Calculated properties

Sc3Si5 (P31m)
functional: HSEsol
DOS within ~0.4 eV of EF: 0.290 states/eV per atom

YGaF6 (Fm-3m), (001) surface, 4.1 Å film
functional: BLYP
ionisation energy: 7.62 eV

Sc2TiGa9 (P4/mmm), neutral Ti-on-Ga antisite (site 3 of 4), 24-atom cell, from the pure elements
functional: rev-vdW-DF2
remark: doubtful: it includes the strain energy of another functional's geometry
formation energy E_f: 0.30 eV

PtTiNb2S8 (P3m1, no. 156)
functional: r2SCAN+D3(BJ)
DOS within ~0.4 eV of EF: 0.370 states/eV per atom

CdHg2S3(010) surface (Cc, no. 9), 18.6-Å-thick slab
functional: hybrid DFT (HSE06)
calculated E_gap: 1.32 eV

Cu2CdGeTe4 (I-42m, no. 121), substitutional Sn impurity at the Te site (SnTe), 1/16 substitution
functional: WC
calculated energy of the lowest unoccupied state relative to the highest occupied state: 0.000 eV

HfNb7Al2C6 (P3m1)
functional: DFT (r2SCAN)
DOS within ~0.4 eV of EF: 0.239 states/eV per atom

Tl2S2Te (Cmc2_1, no. 36)
functional: DFT-PBEsol
formation enthalpy: -0.20 eV/atom

HfTa3SiGe (C2, no. 5)
functional: DFT-PBEsol
mean atomic volume: 16.6 Å3/atom

CsBi2F7(100) surface (Cmmm, no. 65), 10.9-Å-thick slab
functional: DFT (r2SCAN)
ionisation energy: 6.87 eV

FrCdI3 (C2/m), (001) surface, 18.2 Å film
functional: HSE03
calculated minimum vertical band gap: 3.806 eV

cubic CrN, substitutional Au impurity at the Cr site (AuCr), 1/16 substitution
functional: r2SCAN+rVV10
remark: not the ground state
DOS within ~0.4 eV of EF: 0.414 states/eV per atom
degree of spin polarisation around EF: 67.63 %
total magnetic moment per cell: 43.87 μB
max. atomic spin moment ms: 2.671 μB

Cd2Hg2ZnS5 (I-4m2)
functional: rev-vdW-DF2
hole effective mass (harmonic mean over directions): 0.142 m_e

baddeleyite-type TaNO, substitutional Zn impurity at the Ta site (ZnTa), 1/8 substitution
functional: DFT (LDA)
remark: doubtful: it includes the strain energy of another functional's geometry
substitution energy: 8.51 eV

wolframite-type MgMoO4, substitutional Pb impurity at the Mo site (PbMo), 1/4 substitution
functional: DFT-PBEsol
total magnetic moment per cell: 2 μB
max. atomic spin moment ms: 0.442 μB

HfZrMoZn(110) surface (F-43m, no. 216), 7.0-Å-thick slab
functional: hybrid DFT (HSE06)
DOS within ~0.2 eV of EF: 0.736 states/eV per atom

TiTa5Pt2 (P-4m2), neutral Ta-on-Ti antisite, 32-atom cell
functional: DFT-PBEsol
DOS within ~0.4 eV of EF: 0.876 states/eV per atom

Cs2VF4(001) surface (I4/mmm, no. 139), 21.9-Å-thick slab
functional: vdW-DF2
remark: not the ground state; doubtful: the k-mesh, or the interpolation on it, may be too coarse
max. atomic spin moment ms: 2.644 μB

HfCl4 (P2/c, no. 13)
functional: r2SCAN+D3(BJ)
mean atomic volume: 26.8 Å3/atom
expt.: volume 27.35 Å³/atom (diffraction)

Ca2Pd2Au3(110) surface (C2/m, no. 12), 12.0-Å-thick slab
functional: vdW-DF3-opt1
remark: doubtful: it includes the strain energy of another functional's geometry
γ_surf: 1.22 J m⁻²

Ag2MoBr6 (R-3, no. 148), atomically thin sheet, 2 ML
functional: optB86b-vdW+SOC
vacuum work function: 6.01 eV

Ti4SnPN2(11-20) surface (P-6m2, no. 187), 7.8-Å-thick slab
functional: DFT-PBEsol
vacuum work function: 3.70 eV

SrRh2Zn (R-3m)
functional: DFT-PBEsol
softest optical mode frequency at q = 0 (negative if unstable): 49.62 cm^-1

LaCo4B (P6/mmm, no. 191), substitutional Ba impurity at the La site (BaLa) (20-fold site), 1/6 substitution
functional: PBEsol+DMFT
largest lasting magnetic moment of any d shell in the paramagnetic regime: 1.320 μB
max. instantaneous d moment: 1.754 μB

NbW2S3Te2Se (Cm, no. 8)
functional: rVV10
calculated E_gap: 0.00 eV

H2P2ZrO6 (P-3, no. 147), atomically thin sheet, 2 ML
functional: r2SCAN+D3(BJ)
energy of cleavage: 0.31 J m⁻²

FePSe (P21/c), Pb substituting for P, 1 in 12
functional: PET-MAD-S 1.6 (machine-learned potential)
substitution energy: 2.12 eV

CsSnBi(10-10) surface (P6_3mc, no. 186), 4.0-Å-thick slab
functional: hybrid DFT (HSE06)
CBM depth below vacuum: 3.41 eV

Ti2PdN (P6_3/mmc, no. 194), neutral Pd self-interstitial (Pd_i), 32 atoms/cell
functional: TM
DOS within ~0.4 eV of EF: 0.721 states/eV per atom

SrMgZn2Ge2(11-20) surface (P-3m1, no. 164), 10.7-Å-thick slab
functional: DFT (r2SCAN)
mean nearest-neighbour distance: 2.672 Å
film thickness measured between the outermost atomic centers: 8.913 Å
minimum distance between any two atoms: 2.474 Å

RbTi5Se8 (C2/m), neutral Se vacancy (site 3 of 4), 28-atom cell
functional: DFT-PBEsol
remark: doubtful: it relaxed to a cell whose proportions differ from the given one's by over 8%
DOS within ~0.4 eV of EF: 0.777 states/eV per atom

Mg3SeTe2(010) surface (Cc, no. 9), 13.3-Å-thick slab
functional: DFT-PBEsol
ionisation energy: 5.83 eV